DFT results

cubic diamond (carbon) was studied in r2SCAN, where its theoretical band gap equals 4.36 eV. As measured, it has a band gap of 5.5 eV (diamond). Al₂GaSb₂As (#156) was studied in PBEsol, where its elastic constant C44 equals 26.83 GPa.